DFT results

h-boron nitride, +1.5% shear, axes [0001] and [1-100]
functional: rev-vdW-DF2
remark: doubtful: the differences between the cells may be largely numerical noise or rounding; without LO-TO splitting
ω_max(Γ): 1352 cm⁻¹
experiment: unstrained BN (hexagonal, AA' stacking, P63/mmc): highest zone-centre phonon = 1367 cm⁻¹ (infrared spectroscopy)

orthorhombic intermetallic Mn2FeNi [Pmm2], under 4 GPa
functional: HSE
remark: without LO-TO splitting
ω_max(Γ): 339 cm⁻¹

tetragonal Be1 Bi4 Cd1 Si2 [I-4]
functional: PET-OMat-S (machine-learned potential)
remark: without LO-TO splitting
ω_max(Γ): 395 cm⁻¹

orthorhombic Cd1 Se3 Te1 Zn3 [Pmm2]
functional: GGA-PBEsol
remark: without LO-TO splitting
ω_max(Γ): 219 cm⁻¹

cubic intermetallic TaNiGa [F-43m], (001) in-plane biaxial strain of -1%
functional: r²SCAN
remark: without LO-TO splitting
ω_max(Γ): 280 cm⁻¹

Mg2AlSn [I4/mmm]
functional: PET-MAD-S 1.6 (machine-learned potential)
remark: without LO-TO splitting
ω_max(Γ): 254 cm⁻¹

rhombohedral vanadium molybdenum carbide VMoC2 [R3m]
functional: GGA-PBEsol
remark: without LO-TO splitting
ω_max(Γ): 747 cm⁻¹

rhombohedral intermetallic Ta2Mn3Be [R-3m]
functional: r²SCAN
remark: without LO-TO splitting
ω_max(Γ): 607 cm⁻¹

cubic intermetallic YPd4Ag [F-43m]
functional: GGA-PBEsol
remark: without LO-TO splitting
ω_max(Γ): 308 cm⁻¹

hexagonal intermetallic RuCu3 [P-6m2]
functional: HSE
remark: without LO-TO splitting
ω_max(Γ): 231 cm⁻¹

In2Al2NAs3 [Amm2]
functional: r²SCAN
remark: without LO-TO splitting
ω_max(Γ): 597 cm⁻¹

rhombohedral titanium gallium carbide Ti2GaC [R3m]
functional: r²SCAN
remark: without LO-TO splitting
ω_max(Γ): 652 cm⁻¹

tetragonal intermetallic Cu8Ag [I4/mmm]
functional: GGA-PBEsol
remark: without LO-TO splitting
ω_max(Γ): 235 cm⁻¹

CuAuSn [F-43m]
functional: DFT-LDA
remark: without LO-TO splitting
ω_max(Γ): 197 cm⁻¹

B5PAs2Sb2 [Imm2]
functional: PET-OMat-S (machine-learned potential)
remark: without LO-TO splitting
ω_max(Γ): 687 cm⁻¹

MgZn5O6 [P3m1]
functional: r²SCAN
remark: without LO-TO splitting
ω_max(Γ): 620 cm⁻¹

fluorite-type nickel disilicide, (111) in-plane biaxial strain of +1.2%
functional: GFN1-xTB (tight binding)
remark: without LO-TO splitting
ω_max(Γ): 197 cm⁻¹

triclinic Al1 H1 Se1 [P1], lattice parameters set to GaSeH values
functional: rVV10
remark: doubtful: the differences between the cells may be largely numerical noise or rounding; without LO-TO splitting
ω_max(Γ): 4281 cm⁻¹

trigonal hafnium zirconium tin telluride HfZrSnTe6 [P312]
functional: HSE06+D3(BJ)
remark: without LO-TO splitting
ω_max(Γ): 213 cm⁻¹

monoclinic potassium silver zinc selenide K3AgZn2Se4 [Cm]
functional: PET-MAD-S 1.6 (machine-learned potential)
remark: without LO-TO splitting
ω_max(Γ): 238 cm⁻¹

monoclinic Br2 O2 Sr2 Zn1 [C2/m], (100) in-plane biaxial strain of +1%
functional: r²SCAN
remark: without LO-TO splitting
ω_max(Γ): 699 cm⁻¹

trigonal intermetallic CaScAu2Ga2 [P-3m1], under 4 GPa
functional: HSE
remark: without LO-TO splitting
ω_max(Γ): 239 cm⁻¹

orthorhombic intermetallic RhCu5 [Cmmm], +3.6% shear, axes [100] and [001]
functional: PET-MAD-S 1.6 (machine-learned potential)
remark: without LO-TO splitting
ω_max(Γ): 257 cm⁻¹

InSbTe2 [P4/mmm]
functional: GGA-PBEsol
remark: without LO-TO splitting
ω_max(Γ): 117 cm⁻¹

tetragonal intermetallic NbZn2Ga [P4/mmm]
functional: HSE
remark: without LO-TO splitting
ω_max(Γ): 249 cm⁻¹

Ag5ScF8 [C2/m]
functional: PET-MAD-S 1.6 (machine-learned potential)
remark: without LO-TO splitting
ω_max(Γ): 482 cm⁻¹

rhombohedral thallium indium disulfide [R3m]
functional: PET-OMAD-S (machine-learned potential)
remark: without LO-TO splitting
ω_max(Γ): 266 cm⁻¹

rhombohedral magnesium mercury sulfide MgHgS2 [R-3m]
functional: r2SCAN+D3(BJ)
remark: without LO-TO splitting
ω_max(Γ): 396 cm⁻¹

tetragonal intermetallic Y2Ag3 [I4/mmm], lattice parameters set to Sc2Ag3 values
functional: SevenNet-0 (machine-learned potential)
remark: without LO-TO splitting
ω_max(Γ): 193 cm⁻¹

cubic zinc tin oxide Zn6SnO8 [Fm-3m]
functional: rigid-ion Morse (force field)
remark: without LO-TO splitting
ω_max(Γ): 832 cm⁻¹

rhombohedral tin zirconium chloride SnZrCl6 [R-3], under uniaxial strain of +1.6% in the [0001] direction
functional: DFT-LDA
remark: without LO-TO splitting
ω_max(Γ): 330 cm⁻¹

NbRh3 [Pm-3m], -1.5% biaxial strain in the (110) plane
functional: PET-OMat-S (machine-learned potential)
remark: without LO-TO splitting
ω_max(Γ): 229 cm⁻¹